Sc-Ir-Co compound Sc₄IrCo₃ (P4/mmm) / SevenNet-l3i5 (machine-learned potential) / shear modulus (Hill average) 28.43 GPa / Young's modulus (Hill average) 79.72 GPa / elastic constant C11 189.7 GPa / elastic constant C12 105.8 GPa / elastic constant C13 110.5 GPa / elastic constant C33 189.3 GPa
Ni-Pd compound NiPd₃ (Cmmm) / EAM (force field) / shear modulus (Hill average) 52.86 GPa / Young's modulus (Hill average) 144.7 GPa / Poisson's ratio (Hill average) 0.369 / longitudinal speed of sound in a polycrystal 4.768 km/s / transverse speed of sound in a polycrystal 2.174 km/s / elastic Debye temperature 302.5 K
Sr-Au-In-Ga compound Sr₂Au₂InGa₅ (C2) / PET-OMat-S (machine-learned potential) / shear modulus (Hill average) 21.41 GPa / Young's modulus (Hill average) 56.58 GPa / Poisson's ratio (Hill average) 0.322 / longitudinal speed of sound in a polycrystal 3.296 km/s / transverse speed of sound in a polycrystal 1.690 km/s / elastic Debye temperature 198.5 K
cesium cerium bromide (Cs₂CeBr₆) (P3̄m1) / PET-OMat-S (machine-learned potential) / shear modulus (Hill average) 2.89 GPa / Young's modulus (Hill average) 7.67 GPa / elastic constant C11 17.37 GPa / elastic constant C12 6.16 GPa / elastic constant C13 3.13 GPa / elastic constant C33 9.92 GPa
Rh3VAs4 (Pm) / MACE-MPA-0 (machine-learned potential) / shear modulus (Hill average) 61.77 GPa / Young's modulus (Hill average) 162.7 GPa / Poisson's ratio (Hill average) 0.317 / longitudinal speed of sound in a polycrystal 5.185 km/s / transverse speed of sound in a polycrystal 2.682 km/s / elastic Debye temperature 355.2 K
Y-Zn-Al compound YZn₂Al (P6₃/mmc) / PET-MAD-S 1.6 (machine-learned potential) / shear modulus (Hill average) 42.03 GPa / Young's modulus (Hill average) 105.3 GPa / elastic constant C11 142.1 GPa / elastic constant C12 47.57 GPa / elastic constant C13 51.15 GPa / elastic constant C33 79.27 GPa
AlInZnSeTe₃ (P1) / MACE-MPA-0 (machine-learned potential) / shear modulus (Hill average) 17.55 GPa / Young's modulus (Hill average) 44.63 GPa / Poisson's ratio (Hill average) 0.271 / longitudinal speed of sound in a polycrystal 3.341 km/s / transverse speed of sound in a polycrystal 1.871 km/s / elastic Debye temperature 196.0 K
tantalum vanadium carbide (TaV₂C₂) (R3̄m) / PET-MAD-S 1.6 (machine-learned potential) / shear modulus (Hill average) 165.8 GPa / Young's modulus (Hill average) 401.6 GPa / elastic constant C11 501.2 GPa / elastic constant C12 97.41 GPa / elastic constant C13 111.8 GPa / elastic constant C33 444.2 GPa
Ta2MoCo6Al3 (P4/mmm) / MACE-MPA-0 (machine-learned potential) / shear modulus (Hill average) 87.87 GPa / Young's modulus (Hill average) 232.2 GPa / elastic constant C11 322.9 GPa / elastic constant C12 134.3 GPa / elastic constant C13 179.4 GPa / elastic constant C33 321.7 GPa
Th-Bi compound ThBi (P6₃/mmc) / HSE / shear modulus (Hill average) 29.63 GPa / Young's modulus (Hill average) 78.19 GPa / energy relative to the CsCl type structure -8.21 meV/atom / Poisson's ratio (Hill average) 0.320 / longitudinal speed of sound in a polycrystal 3.252 km/s / transverse speed of sound in a polycrystal 1.675 km/s
BeRb₄AsP (P1) / GGA-PBEsol / shear modulus (Hill average) 7.40 GPa / Young's modulus (Hill average) 19.25 GPa / highest zone-centre vibration of the computed cell 835.1 cm⁻¹ / energy relative to the R3m order 0.185 meV/atom / Poisson's ratio (Hill average) 0.301 / longitudinal speed of sound in a polycrystal 2.941 km/s
RhRu₃Y₂B₄C₂ (C222) / MACE-MPA-0 (machine-learned potential) / shear modulus (Hill average) 44.91 GPa / Young's modulus (Hill average) 125.2 GPa / Poisson's ratio (Hill average) 0.394 / longitudinal speed of sound in a polycrystal 5.921 km/s / transverse speed of sound in a polycrystal 2.479 km/s / elastic Debye temperature 361.4 K
BaZrS3 (I4/mcm) / N12 / shear modulus (Hill average) 35.02 GPa / Young's modulus (Hill average) 91.07 GPa / elastic constant C11 114.0 GPa / elastic constant C12 46.76 GPa / elastic constant C13 53.19 GPa; vs expt.: BaZrS3 (Pnma): Young's modulus 84.2 GPa (single crystal, nanoindentation)
CaCdO2 (P4/mmm) / r²SCAN / shear modulus (Hill average) 69.58 GPa / Young's modulus (Hill average) 177.3 GPa / elastic constant C11 221.7 GPa / elastic constant C12 90.24 GPa / elastic constant C13 79.00 GPa
SrNi4O8 (R-3m) / CHGNet 0.3.0 (machine-learned potential) / shear modulus (Hill average) 10.70 GPa / Young's modulus (Hill average) 29.88 GPa / elastic constant C11 87.28 GPa / elastic constant C12 53.52 GPa / elastic constant C13 23.76 GPa / elastic constant C33 67.61 GPa
Cd₃MgTeSe₃ (Cm) / PET-OMAD-S (machine-learned potential) / shear modulus (Hill average) 13.57 GPa / Young's modulus (Hill average) 37.05 GPa / Poisson's ratio (Hill average) 0.365 / longitudinal speed of sound in a polycrystal 3.519 km/s / transverse speed of sound in a polycrystal 1.620 km/s / elastic Debye temperature 176.6 K
Ga3Al3P4Sb2 (P3m1), on the lattice of Ga3Al3P4As2 / r²SCAN / shear modulus (Hill average) 45.46 GPa / Young's modulus (Hill average) 119.0 GPa / elastic constant C11 172.1 GPa / elastic constant C12 70.68 GPa / elastic constant C13 64.00 GPa
Ti-Mn-Au compound TiMnAu₆ (P4/mmm) / MACE-MPA-0 (machine-learned potential) / shear modulus (Hill average) 23.75 GPa / Young's modulus (Hill average) 67.06 GPa / elastic constant C11 147.1 GPa / elastic constant C12 109.1 GPa / elastic constant C13 120.8 GPa / elastic constant C33 145.0 GPa
cesium gold mercury selenide (CsAuHgSe₂) (Cmme) / MACE-MPA-0 (machine-learned potential) / shear modulus (Hill average) 3.47 GPa / Young's modulus (Hill average) 9.62 GPa / Poisson's ratio (Hill average) 0.388 / longitudinal speed of sound in a polycrystal 1.698 km/s / transverse speed of sound in a polycrystal 0.726 km/s / elastic Debye temperature 74.84 K
Ag4Cu5 (I4/mmm) / EAM (force field) (remark: doubtful: it relaxed to a cell whose proportions differ from the given one's by over 8%) / shear modulus (Hill average) 28.27 GPa / Young's modulus (Hill average) 78.46 GPa / elastic constant C11 144.7 GPa / elastic constant C12 85.36 GPa / elastic constant C13 116.0 GPa / elastic constant C33 135.1 GPa
Nb₃TeCl₇ (P3m1) / SevenNet-l3i5+D3(BJ) (machine-learned potential) / shear modulus (Hill average) 10.43 GPa / Young's modulus (Hill average) 26.90 GPa / elastic constant C11 76.88 GPa / elastic constant C12 23.95 GPa / elastic constant C13 4.85 GPa / elastic constant C33 19.21 GPa
MgSiN₂ (Cm), lattice fixed to that of MgGeN₂ / r²SCAN / shear modulus (Hill average) 98.92 GPa / Young's modulus (Hill average) 231.7 GPa / Poisson's ratio (Hill average) 0.171 / longitudinal speed of sound in a polycrystal 9.380 km/s / transverse speed of sound in a polycrystal 5.908 km/s; vs expt.: unstrained MgSiN2 (Pna21): shear modulus 113 GPa (powder), Young's modulus 281 GPa (powder), Poisson's ratio 0.237 (ceramic), longitudinal speed of sound 10.33 km/s (polycrystal), transverse speed of sound 5.99 km/s (polycrystal)
H4Pb2CuO4I2 (P4mm) / SevenNet-l3i5 (machine-learned potential) / shear modulus (Hill average) 10.54 GPa / Young's modulus (Hill average) 27.70 GPa / elastic constant C11 49.22 GPa / elastic constant C12 17.48 GPa / elastic constant C13 13.86 GPa / elastic constant C33 38.02 GPa
Hf-Ga-Al compound Hf₂GaAl₃ (R3̄m) / PET-MAD-S 1.6 (machine-learned potential) / shear modulus (Hill average) 91.51 GPa / Young's modulus (Hill average) 218.5 GPa / elastic constant C11 246.0 GPa / elastic constant C12 61.75 GPa / elastic constant C13 56.49 GPa / elastic constant C33 230.3 GPa
calcium tin sulfide (CaSnS₂) (P4/nmm), initial space group: Pmn21 / vdW-DF-cx / shear modulus (Hill average) 32.83 GPa / Young's modulus (Hill average) 82.81 GPa / elastic constant C11 107.1 GPa / elastic constant C12 52.55 GPa / elastic constant C13 16.43 GPa
IrNi5 (C2/m) / PET-OMat-S (machine-learned potential) / shear modulus (Hill average) 95.40 GPa / Young's modulus (Hill average) 249.3 GPa / Poisson's ratio (Hill average) 0.306 / longitudinal speed of sound in a polycrystal 5.407 km/s / transverse speed of sound in a polycrystal 2.856 km/s / elastic Debye temperature 421.2 K
K₂CN₂ (C2/m) / GGA-PBEsol / shear modulus (Hill average) 14.35 GPa / Young's modulus (Hill average) 37.78 GPa / Poisson's ratio (Hill average) 0.316 / longitudinal speed of sound in a polycrystal 4.874 km/s / transverse speed of sound in a polycrystal 2.527 km/s
LiCaSeF (P4/nmm), lattice fixed to that of SrLiSeF / PET-MAD-S 1.6 (machine-learned potential) / shear modulus (Hill average) 16.70 GPa / Young's modulus (Hill average) 43.12 GPa / elastic constant C11 81.15 GPa / elastic constant C12 4.29 GPa / elastic constant C13 18.21 GPa / elastic constant C33 65.44 GPa
PtCs₂TeO₆ (P3̄m1) / GGA-PBEsol / shear modulus (Hill average) 13.52 GPa / Young's modulus (Hill average) 35.96 GPa / elastic constant C11 39.83 GPa / elastic constant C12 17.62 GPa / elastic constant C13 6.39 GPa / elastic constant C33 251.4 GPa
CdCN₂ (R3̄m) / GGA-PBEsol / shear modulus (Hill average) 24.26 GPa / Young's modulus (Hill average) 67.25 GPa / elastic constant C11 119.8 GPa / elastic constant C12 61.80 GPa / elastic constant C13 81.81 GPa
Ge₄SSeTe₂ (R3m), ordering with R3m symmetry, 30% of pairs unlike / PET-MAD-S 1.6 (machine-learned potential) / shear modulus (Hill average) 22.09 GPa / Young's modulus (Hill average) 53.43 GPa / elastic constant C11 83.96 GPa / elastic constant C12 22.89 GPa / elastic constant C13 21.68 GPa / elastic constant C33 25.52 GPa
CsPCl₆ (F4̄3m) / r²SCAN / shear modulus (Hill average) 2.21 GPa / Young's modulus (Hill average) 5.93 GPa / elastic constant C11 7.79 GPa / elastic constant C12 5.36 GPa / elastic constant C44 3.29 GPa